We ran HSE06+D3(BJ) on an As(Se) center (site 2 of 7) in ordered Hf0.5Zr0.5S0.25Se1.75 in #156 (1-in-28 replacement) and found that its computed largest energy gap near the Fermi level is 0.790 eV and its computed energy of the lowest unoccupied state relative to the highest occupied state is 0.000 eV. We ran HLE16 on a H(O) center (site 2 of 5) in X1-Lu2SiO5 (1-in-20 replacement) and found that its computed largest energy gap near the Fermi level is 3.710 eV and its computed energy of the lowest unoccupied state relative to the highest occupied state is 1.909 eV. Measurements on undoped Lu2SiO5 (C2/c) find an optical gap of 6.6 eV (8 K). We ran r2SCAN+D3(BJ)-ATM on C substituting for N in Ga4NAs2Sb in I-42m (1 in 4) and found that its computed largest energy gap near the Fermi level is 0.712 eV and its computed energy of the lowest unoccupied state relative to the highest occupied state is 0.000 eV. We ran GW (G0W0@r2SCAN) on a neutral Va(Cr) center in KGaCr2O8 in #12 (36 atoms per supercell) and found that its computed largest energy gap near the Fermi level is 4.118 eV and its computed energy of the lowest unoccupied state relative to the highest occupied state is 4.118 eV. We ran HSE06 on a neutral Va(Bi) center (site 2 of 3) in PbBi3Fe3TiO12 in #1 (40 atoms per supercell) (remark: not the ground state) and found that its computed largest energy gap near the Fermi level is 0.804 eV, its computed energy of the lowest unoccupied state relative to the highest occupied state is 0.804 eV, its net spin magnetisation per cell is 27 μ_B and its highest spin magnetic moment among all atomic sites is 3.944 μ_B. When a Se(N) center (site 2 of 2) in Y2ScN3 in #71 (3.7% Se substitution) is calculated with HSE06, the computed largest energy gap near the Fermi level is 1.022 eV and the computed energy of the lowest unoccupied state relative to the highest occupied state is 0.000 eV. When YScIn2N4 in P2/m is calculated with r2SCAN, the computed largest energy gap near the Fermi level is 2.187 eV and the computed energy of the lowest unoccupied state relative to the highest occupied state is 2.187 eV. We ran HSE06 on a Ga(Ge) center in stannite Cu2ZnGeS4 (1-in-5 replacement) and found that its computed largest energy gap near the Fermi level is 1.690 eV and its computed energy of the lowest unoccupied state relative to the highest occupied state is 0.000 eV. When undoped Cu2ZnGeS4 (stannite, I-42m) is measured, the band gap is 2.25 eV (300 K, direct). When a Cs(K) center in KNbO3 in #38 (25% Cs substitution) is calculated with DSH, the computed largest energy gap near the Fermi level is 4.972 eV and the computed energy of the lowest unoccupied state relative to the highest occupied state is 4.972 eV. We ran PBEsol on a Zn(Ga) center in Ag2GaBO4 in #82 (1-in-5 replacement) and found that its computed largest energy gap near the Fermi level is 0.379 eV and its computed energy of the lowest unoccupied state relative to the highest occupied state is 0.000 eV. We ran r2SCAN+rVV10 on a Fe(S) center in InS in #58 (1-in-16 replacement) (remark: doubtful: it relaxed to a cell whose proportions differ from the given one's by over 8%) and found that its computed largest energy gap near the Fermi level is 0.812 eV and its computed energy of the lowest unoccupied state relative to the highest occupied state is 0.812 eV. When undoped InS (orthorhombic, Pnnm) is measured, the band gap is 2.07 eV (4.2 K). We ran SCAN on MgCdHgTe3 in #115 and found that its computed largest energy gap near the Fermi level is 0.719 eV and its computed energy of the lowest unoccupied state relative to the highest occupied state is 0.719 eV. When an Al(Sn) center in ordered CdSn0.5Si0.5O3 in #146 (1-in-4 replacement) is calculated with HSE06, the computed largest energy gap near the Fermi level is 3.099 eV, the computed energy of the lowest unoccupied state relative to the highest occupied state is 0.000 eV, the net spin magnetisation per cell is 1 μ_B and the highest spin magnetic moment among all atomic sites is 0.108 μ_B. When HfFe4Ge6 in #121 is calculated with r2SCAN, the computed largest energy gap near the Fermi level is 0.357 eV and the computed energy of the lowest unoccupied state relative to the highest occupied state is 0.357 eV. We ran r2SCAN on ZnC4H4O4 in C2 and found that its computed largest energy gap near the Fermi level is 5.538 eV and its computed energy of the lowest unoccupied state relative to the highest occupied state is 5.538 eV. When MgMnC2O6 in #148 is calculated with HSE06, the computed largest energy gap near the Fermi level is 5.545 eV, the computed energy of the lowest unoccupied state relative to the highest occupied state is 5.545 eV and the highest spin magnetic moment among all atomic sites is 4.510 μ_B.